Simulation summary

| crystal | space group | case | theory | remark | result | experiment |
|---|---|---|---|---|---|---|
| orthorhombic BaV<sub>2</sub>O<sub>5</sub>(SeO<sub>3</sub>) | Pnma | single point on the r2SCAN geometry | PBE0 | - | calculated minimum direct band gap 4.08 eV | band gap 2.13 eV (powder, UV-vis diffuse reflectance) |
| cubic HfRh | Pm-3m | - | LAK | - | lattice parameter along the a axis 3.295 Å | a = 3.227 Å (experimental value quoted from Pearson's Handbook) |
| cubic FeV<sub>2</sub>O<sub>4</sub> | Fd-3m | - | DFT-r2SCAN | - | crystal cohesive energy 5.92 eV atom⁻¹ | - |
| monoclinic iodine monochloride (ICl) | P2<sub>1</sub>/c | - | r2SCAN0 | - | atomic volume 37.5 Å3/atom | volume 35.72 Å³/atom (diffraction) |
| orthorhombic perovskite samarium orthoferrite | - | - | AM05 | - | atomic volume 11.4 Å3/atom | volume 11.63 Å³/atom (diffraction) |
| witherite (barium carbonate) | - | - | DFT-HSE06 | - | atomic volume 15.4 Å3/atom | volume 15.19 Å³/atom (diffraction) |
| orthorhombic BaV<sub>2</sub>O<sub>6</sub>·H<sub>2</sub>O | P2<sub>1</sub>2<sub>1</sub>2<sub>1</sub> | - | revPBE, Reuss's bound, as under hydrostatic pressure | it relaxed far from the starting structure | bulk modulus B 14 GPa | - |
| double perovskite cesium sodium iron chloride | Fm-3m | - | r2SCAN+D3 | - | spin magnetic moment μ<sub>S</sub> on the iron atom 4.00 Bohr magnetons | ordered moment 3.4 μB (for Fe, 1.5 K, neutron powder diffraction) |